C6H14N4O2 (C2/c): calculated and measured properties

Volume: calculated: r2SCAN+rVV10 7.64 Å³/atom | measured: 8.24 Å³/atom (297 K, diffraction)